Simulation summary

Calculations on NaMg4LaP4 in P2/m, monoclinic with PET-OMat-S+D3(BJ) (machine-learned potential) (remark: without LO-TO splitting) yield a top optical phonon of 350 cm-1.
With mBJ, we obtain for ordered In0.5Al1.5O3 in R3, rhombohedral a mean electron mass of 0.42 m_e.
Calculations on K2ZrWO6 in P4/mmm, tetragonal (-1.6% biaxial strain in the (100) plane) with DFT-PBE yield a volume of 13 Å³/atom.
With vdW-DF-cx, we obtain for fcc cobalt an elastic constant C12 of 196.9 GPa, an elastic constant C44 of 169.3 GPa and a largest spin moment on one atom of 1.601 μB. As measured, it has a C12 of 160 GPa (298 K) and a C44 of 92 GPa (298 K). As measured, Co (cubic close-packed (fcc), nanocrystalline, Fm-3m) has an ordered moment of 1.8 μB (film, 21.6 nm, for Co, 300 K, SQUID magnetometry).